First-principles data

compound; space group; case; observed; theory; average volume per atom [Å³/atom]
hexagonal Hf₂S; P6₃/mmc; -; -; DFT-PBE; 19.5
Sn3S2Se4; P-3m1; P-3m1 order with 17% unlike pairs; -; PET-OMat-S+D3(BJ) (machine-learned potential); 24.6
monoclinic MgCdSn₂O₄; Pm; -; -; MACE-MPA-0+D3(BJ) (machine-learned potential); 16.3
hexagonal Cs₂ThF₆; P6̄2m; -; -; DFT-r2SCAN; 19.4
monoclinic Mg₂ZnCl₆; C2/m; (001) biaxial strain, ε = -2%; -; PBE+D3(BJ); 21.2
tetragonal W₃Ge₂Si₄; I4/mmm; (001) biaxial strain, ε = +1.5%; -; PET-OMAD-S (machine-learned potential); 14.2
monoclinic Sr₂MgB₂S₆; C2/m; -; -; SevenNet-l3i5 (machine-learned potential); 21.4
vacancy-ordered double perovskite Rb₂TiCl₆; Fm3̄m; -; volume 27.13 Å³/atom (diffraction); DFT-r2SCAN; 27.8
trigonal SnMoS₄; P3m1; -; -; rev-vdW-DF2; 20.4
Co3Ni3Cd2N2; Pmmm; -; -; PET-OMat-S (machine-learned potential); 11.5
BiNbO4; I-4m2; at 5 GPa; BiNbO4 (P-1) at ambient pressure: volume 13.55 Å³/atom (diffraction); vdW-DF-C09; 15.5
trigonal YIn₂N₃; P3̄m1; -; -; PET-OMat-S (machine-learned potential); 13.6